Simulation summary

| compound | space group | case | method | remark | result | measured |
|---|---|---|---|---|---|---|
| orthorhombic tantalum disilicide (TaSi2) | Fddd | - | r2SCAN meta-GGA | - | Debye temperature derived from elastic moduli 511.5 K | TaSi2 (P6222): Debye temperature = 465 K (calorimetric, low-temperature specific heat) |
| hexagonal BaCo3Pb2 | P6/mmm | - | DFT-LDA | - | density of states N(E) averaged over approximately E_F ± 0.4 eV 1.456 states/eV per atom | - |
| orthorhombic MoPdPt | Imm2 | - | PBEsol+DMFT | - | largest long-lived d-shell local moment in the paramagnetic state 0.143 μB; largest instantaneous d-electron local moment 1.810 μB; mass enhancement m*/m 1.116 | - |
| Ni3GeTe2 | - | sheet, two layers, turned 180°, Te over Te | r2SCAN+D3(BJ) | - | density of states N(E) averaged over approximately E_F ± 0.2 eV 0.526 states/eV per atom; binding energy per unit area between the two layers 0.385 J/m^2 | - |
| orthorhombic Co2Mo2TaTi2W | Pmm2 | m/n superlattice, m = 2, n = 2 | EAM (force field) | - | V/N 15.5 A^3/atom | - |
| trigonal AuNi2 | P-3m1 | - | SevenNet-l3i5 (machine-learned potential) | - | formation energy per atom 0.21 eV per atom | - |
| B4SbAsP2 | Pm | 2 + 2 superlattice | HSE06 hybrid DFT | - | conduction-band effective mass 0.30 m_e | - |
| hexagonal Cr3Ge | P63/mmc | - | HSE06 hybrid DFT | - | formation energy per atom 0.78 eV per atom | - |
| L12 Rh3Ti | - | - | PET-OMat-S (machine-learned potential) | - | V/N 14.2 A^3/atom | volume = 13.96 Å³/atom (diffraction) |
| Cs2BiSbS4 | R3m | 1 + 1 superlattice | MN15-L | - | conduction-band effective mass 0.29 m_e | - |
| monoclinic AsHf2PV4 | C2/m | m/n superlattice, m = 2, n = 2 | DFT (PBEsol) | - | density of states N(E) averaged over approximately E_F ± 0.4 eV 0.614 states/eV per atom | - |
| trigonal CoLa2Ni | P-3m1 | m/n superlattice, m = 1, n = 1 | RPA@PBEsol | doubtful: it includes the strain energy of another functional's geometry | formation energy per atom -0.03 eV per atom | - |
| LaLuO3 | P2/m | 1 + 1 superlattice | HSE06 hybrid DFT | - | calculated bandgap 4.88 eV | LaLuO3 (perovskite, Pnma): optical gap = 5.6 eV |
| tetragonal Cl2Eu2FH | P-4m2 | m/n superlattice, m = 1, n = 1 | WC | - | largest single-site spin moment (m_max) 6.789 μB | - |
| monoclinic CdPb2S4Sn | P2/m | - | HSE06 hybrid DFT | - | calculated bandgap 0.15 eV | - |
| monoclinic ordered SnSe0.5S0.5 | Pm | m/n superlattice, m = 3, n = 3 | N12-SX | - | calculated bandgap 0.76 eV | - |
| orthorhombic CdCr2Hf4Zn | Pmmm | m/n superlattice, m = 1, n = 1 | DFT (PBEsol) | - | density of states N(E) averaged over approximately E_F ± 0.4 eV 1.012 states/eV per atom; Hill-averaged shear modulus G_H 49.41 GPa; Hill-averaged Young's modulus 131.5 GPa; Poisson's ratio (Voigt–Reuss–Hill average) 0.331; isotropic aggregate V_P 4.075 km s⁻¹; polycrystalline shear wave velocity 2.049 km s⁻¹ | - |
| MnZnMo2O8 | P2 | 1 + 1 superlattice | SevenNet-0 (machine-learned potential) | - | bulk modulus B 116 GPa | - |
| monoclinic CGaTiZr | Pm | m/n superlattice, m = 2, n = 2 | HSE06 hybrid DFT | doubtful: it includes the strain energy of another functional's geometry | formation energy per atom -0.82 eV per atom | - |
| tetragonal Ag2AlFeS4 | I-4 | - | HSE06 hybrid DFT | - | largest single-site spin moment (m_max) 3.840 μB | - |
| rhombohedral ordered Mo1.5W1.5Ge | R32 | m/n superlattice, m = 1, n = 1 | PET-MAD-S 1.6 (machine-learned potential) | - | Debye temperature derived from elastic moduli 403.4 K | - |
| ZrNi2Si2 | I4/mmm | - | revTPSS | doubtful: it includes the strain energy of another functional's geometry | formation energy per atom -0.91 eV per atom | - |
| rock-salt tin monotelluride | - | - | DFT (PBEsol) | - | V/N 31.1 A^3/atom | volume = 31.55 Å³/atom (diffraction) |
| cubic perovskite BaNbO3 | Pm-3m | - | DFT (PBEsol) | - | formation energy per atom -2.97 eV per atom | - |
| TiTcPdAl | F-43m | - | PET-OMat-S (machine-learned potential) | - | formation energy per atom -0.65 eV per atom | - |
| tetragonal CoGa2MgSr | P4/mmm | - | HSE06 hybrid DFT | doubtful | largest single-site spin moment (m_max) 1.215 μB | - |
| rhombohedral Fe3WZr2 | R-3m | - | DFT (PBEsol) | - | V/N 14.6 A^3/atom | - |
| monoclinic Al2GaTi2W | C2/m | - | DFT (PBEsol) | - | formation energy per atom -0.25 eV per atom | - |
| VNiGe | P-6m2 | - | PET-OMat-S (machine-learned potential) | - | V/N 13.0 A^3/atom | - |
| tetragonal Ir2NiPt | I-4m2 | - | DFT (PBEsol) | - | V/N 13.4 A^3/atom | - |
| tetragonal CdN2Y6Zn | P4/mmm | m/n superlattice, m = 1, n = 1 | PET-OMat-S (machine-learned potential) | - | bulk modulus B 70 GPa | - |
| VRu2Zn | Fm-3m | - | TM | - | calculated bandgap 0.00 eV | - |